First-principles data

## orthorhombic PrPt (space group No. 62)
LAK results
ΔHf: -1.2 eV per atom
measured: PrPt (Cmcm): formation enthalpy = -206.9 kJ/mol (298 K, high temperature calorimetry)

## helvine (Be3Mn4Si3O12S)
HSE06 results
shear modulus of a randomly oriented polycrystal: 49.0 GPa
isotropic modulus of elasticity E: 130 GPa
effective isotropic Poisson ratio: 0.323
elastic stiffness coefficient c11: 175 GPa
elastic stiffness coefficient c12: 95.4 GPa
elastic stiffness coefficient c13: 95.4 GPa

## tetragonal zirconium silicon sulfide (space group No. 129)
r²SCAN+D4 results
K0: 137 GPa
measured: bulk modulus = 141 GPa (tetragonal PbFCl-type, high-pressure synchrotron XRD)

## triclinic CuWO4 (space group P-1), on the r2SCAN structure
G0W0 from HSE06 results
calculated band-gap energy: 4.2 eV
measured: band gap = 2.25 eV

## α-BaZn2As2
PBE0 results
ΔHf: -0.8 eV per atom

## cadmium silicon diphosphide chalcopyrite
r²SCANh results
K0: 85 GPa
measured: bulk modulus = 97 GPa (chalcopyrite)

## cubic trizirconium tetranitride, with r2SCAN cell and atomic positions
evGW0 results
calculated direct gap Eg^dir: 1.50 eV
measured: band gap = 1.6 eV (cubic (c-Zr3N4))

## rhombohedral B4C (space group R-3m), on the r2SCAN structure
G0W0 from PBE results
calculated direct gap Eg^dir: 2.57 eV
measured: band gap = 2.09 eV (optical measurements)

## orthorhombic CsNbB2O6 (space group No. 31)
SCAN results
cell length a: 7.558 Å
length of lattice vector b: 3.992 Å
lattice constant c: 9.706 Å
measured: a = 7.527, b = 3.988, c = 9.717 Å (diffraction, on the paper's own axes)

## delafossite LaCuO2
HSE06 results
remark: without LO-TO splitting
highest Γ-point phonon frequency: 642 1/cm
measured: highest zone-centre phonon = 652 cm⁻¹ (3-layer polytype, powder, Raman)

## alpha-aluminium oxide, with r2SCAN cell and atomic positions
PBE0 results
calculated band-gap energy: 8.8 eV
measured: band gap = 8.8 eV (α (sapphire))

## rock-salt LaS (space group Fm-3m)
LAK results
ωTO(Γ): 242 1/cm

## monoclinic dithallium tritelluride (space group No. 9)
LDA results
ΔHf: -0.1 eV per atom
measured: Tl2Te3 (C2/c): formation enthalpy = -90.2 kJ/mol (at 298 K, by electromotive force measurements)

## orthorhombic calcium zirconium oxide (space group No. 62)
BLYP results
atomic volume: 13 Å³ per atom
measured: volume = 12.87 Å³/atom (diffraction)

## rhombohedral potassium iodate
LDA results
cell length a: 6.045 Å
lattice constant c: 7.531 Å

## chalcopyrite copper aluminum telluride
revTPSS results
cell length a: 6.024 Å
lattice constant c: 11.976 Å
measured: a = 5.967, c = 11.8 Å

## orthorhombic La3CuO2S3 (space group No. 62)
r²SCANh results
calculated band-gap energy: 1.8 eV

## orthorhombic bismuth tetrathiophosphate (space group No. 73)
rev-vdW-DF2 results
ΔHf: -0.3 eV per atom

## B1 lead sulphide
r2SCAN results
shear modulus of a randomly oriented polycrystal: 32.1 GPa
isotropic modulus of elasticity E: 81.3 GPa
effective isotropic Poisson ratio: 0.265
elastic stiffness coefficient c11: 138 GPa
elastic stiffness coefficient c12: 17.5 GPa
elastic stiffness coefficient c13: 17.5 GPa
measured: shear modulus = 34.3 GPa (treated as isotropic solid), Young's modulus = 84 GPa (cubic, polycrystal, 293 K, isotropic average from single-crystal data), Poisson's ratio = 0.28 (rock salt, ultrasonic sound velocity), C11 = 127 GPa (rock salt, 300 K), C12 = 28.9 GPa (galena, 298 K)

## orthorhombic calcium metagermanate perovskite
PBEsol results
atomic volume: 10 Å³ per atom
measured: volume = 10.32 Å³/atom (diffraction)

## tetragonal Eu2ZnGe2OS6 (space group No. 113)
PBEsol results
ΔHf: -1.3 eV per atom

## CeWO4Cl (space group Pc)
PBE0 results
Ce spin magnetic moment ms: 0.95 μB

## chalcostibite copper antimony disulphide
r²SCAN+rVV10 results
ΔHf: -0.3 eV per atom
measured: formation enthalpy = -126.9 kJ/mol (powder, 298 K, EMF with a Cu+ solid electrolyte)

## zircon-type scandium orthophosphate (space group No. 141)
optB88-vdW results
remark: without LO-TO splitting
highest Γ-point phonon frequency: 1040 1/cm

## BaIn2O4 (space group P21/c)
MS2 results
atomic volume: 15 Å³ per atom
measured: volume = 14.68 Å³/atom (diffraction)

## monoclinic rubidium tetrachloroaurate(III) (space group No. 15)
BLYP results
cell length a: 13.148 Å
length of lattice vector b: 6.181 Å
lattice constant c: 10.843 Å
lattice angle β: 102.89 °
measured: b = 5.902 Å (crystal structure determination, on the paper's own axes)

## KIO4 (space group I41/a), on the r2SCAN+rVV10 structure
r2SCAN results
clamped-ion dielectric permittivity ε(∞): 2.72

## wurtzite gallium(III) nitride
r²SCANh results
cell length a: 3.176 Å
lattice constant c: 5.168 Å
measured: a = 3.189, c = 5.182 Å (hexagonal, 300 K)

## chalcopyrite CdGeAs2 (space group I-42d), on the r2SCAN+rVV10 structure
HLE17 results
calculated band-gap energy: 0.0 eV
measured: band gap = 0.53 eV

## Cr2GeC MAX phase (space group P63/mmc)
optB86b-vdW results
remark: in its own antiferromagnetic order
magnetization M: 0.0 μB per atom

## HgSO4 (space group Pmn21)
PET-MAD (a learned potential that was trained on r²SCAN), at its own relaxed structure and not DFT's results
ΔHf: -1.1 eV per atom
measured: formation enthalpy = -707.4 kJ/mol (powder, standard thermochemical table)

## ZnTe (space group F-43m)
B3LYP results
ΔHf: -0.7 eV per atom
measured: formation enthalpy = -120 kJ/mol (298 K, thermochemical tables)